| crystal | symmetry | case | method | remark | result | experimental value |
|---|---|---|---|---|---|---|
| Mn₂FeGaO₅ | #194 | - | PBE+U | - | net magnetization 0.0 μB per atom | - |
| VPtS4 | P2/m | - | PBE+D3(BJ) | without LO-TO splitting | maximum zone-center phonon frequency (no LO-TO splitting) 336 cm^-1 | - |
| MoIrSi | F-43m | - | r2SCAN | without LO-TO splitting | maximum zone-center phonon frequency (no LO-TO splitting) 291 cm^-1 | - |
| ScGaO₃ | #12 | - | PBE | - | volume 11 Å³ per atom | - |
| CoTa₂ | #225 | - | SCAN | - | E_f 0.2 eV per atom | - |
| MnCoS | F-43m | - | PET-OMat-S (machine-learned potential) | - | volume 13 Å³ per atom | - |
| Ga3PAsSb | Imm2 | - | PET-MAD-S 1.6 (machine-learned potential) | - | Voigt–Reuss–Hill shear modulus 39.84 GPa; E_VRH 98.43 GPa; Voigt-Reuss-Hill Poisson ratio ν_VRH 0.235; HV (empirical estimate) 6.015 GPa; polycrystalline P-wave velocity 4.761 km s⁻¹; transverse acoustic velocity vT in polycrystalline form 2.801 km s⁻¹ | - |
| Co₂ZrSi₆ | #164 | +1% biaxial strain parallel to (112̄0) | PBE | - | length of lattice vector a 3.709 Å; c-axis length 11.36 Å; calculated density 4.678 g/cm^3; mean nearest-neighbour distance 2.353 Å; distance from zirconium to the closest atom in its first coordination shell 2.765 Å; distance from Zr to its farthest first-shell neighbor 3.064 Å | - |
| EuPdSb | Pnma | - | PBE+U | - | length of lattice vector a 7.728 Å; length of lattice vector b 4.751 Å; c-axis length 8.068 Å | a = 7.625 Å (X-ray diffraction, on the paper's own axes) |
| HfTi₃O₈ | #8 | -2.4% biaxial strain parallel to (001) | PBEsol | - | volume 12 Å³ per atom | - |
| ZrTiO4 | I-4m2 | +1% uniaxial strain along [110] | rigid-ion Morse (force field) | - | minimum optical phonon frequency ω_min at the Γ point (imaginary modes negative) 204.5 cm^-1 | - |
| LuYOsZn | #216 | - | PBEsol | - | K0 113 GPa | - |
| BiTe | #216 | - | PET-OMat-S (machine-learned potential) | doubtful: it includes the strain energy of another functional's geometry | ΔE (vs. P3̄m1 phase) 372.7 meV/atom | - |
| Au₂In₃Sn | #160 | - | PBEsol | - | length of lattice vector a 4.639 Å; c-axis length 22.85 Å; calculated density 10.03 g/cm^3; mean nearest-neighbour distance 2.832 Å | - |
| SnPtS₂Se₂ | #156 | +3.38% shear, axes [112̄0] and [0001] | PBE+D3(BJ) | - | calculated energy band gap 0.0 eV | - |
| AlGa₃N₄ | #156 | - | PET-OMAD-S (machine-learned potential) | without LO-TO splitting | maximum zone-center phonon frequency (no LO-TO splitting) 748 cm^-1 | - |